DFT results

| Formula | Symmetry | System | experiment | Theory | Remark | Electron effective mass [electron masses] |
|---|---|---|---|---|---|---|
| zinc-blende CdSe | F4̄3m | -1.6% uniaxial strain along [001] | CdSe (F-43m): electron mass = 0.119 m_e (film, doped, 10.5 nm, 4.2 K, cyclotron resonance) | PBEsol | - | 0.05 |
| 3C-SiC | F-43m | - | electron mass = 0.31 m_e (zincblende) | LDA | - | 0.29 |
| ZnBeS₂ | P3m1 | - | - | PBE | doubtful | 0.25 |
| GaAlN2 | R-3m | - | - | revPBE | - | 0.33 |
| zinc-blende CdTe | F-43m | +1.5% biaxial strain in the (001) plane, other dimensions held | unstrained CdTe (F-43m): electron mass = 0.096 m_e (298 K, density-of-states) | PBEsol | - | 0.05 |
| zinc-blende GaAs | F-43m | - | electron mass = 0.07 m_e (300 K) | mBJ | - | 0.08 |
| B₂NP | P4̄m2 | -0.5% biaxial strain in the (001) plane | - | LDA | doubtful | 0.32 |
| wurtzite ZnSe | P6₃mc | - | ZnSe (F-43m): electron mass = 0.14 m_e (298 K) | RPBE | - | 0.11 |
| ordered Mg₀.₅Hg₀.₅S | P4̄m2 | - | - | LDA | - | 0.15 |
| Mg3ZnO4 | Pm-3m | - | - | PBEsol+D3(BJ) | - | 0.28 |
| CdGeP₂ | I4̄2d | on the lattice of ZnGeP2 | - | PBEsol | - | 0.33 |
| cubic AlAs | - | -3.6% uniaxial strain along [110] | unstrained AlAs (F-43m): electron mass = 0.35 m_e (density-of-states, approximate) | AM05 | - | 0.32 |
| CdK₄Sb₂ | R3̄m | - | - | PBEsol | - | 0.22 |
| ordered Ga₀.₂₅Al₀.₇₅As | P4̄3m | on the lattice of InAl3As4 | - | PBEsol | - | 0.14 |
| K4I3Cl | Pm-3m | - | - | PBE | - | 0.37 |
| HfSiO₄ | I4₁/amd | - | - | PBEsol | doubtful | 3.17 |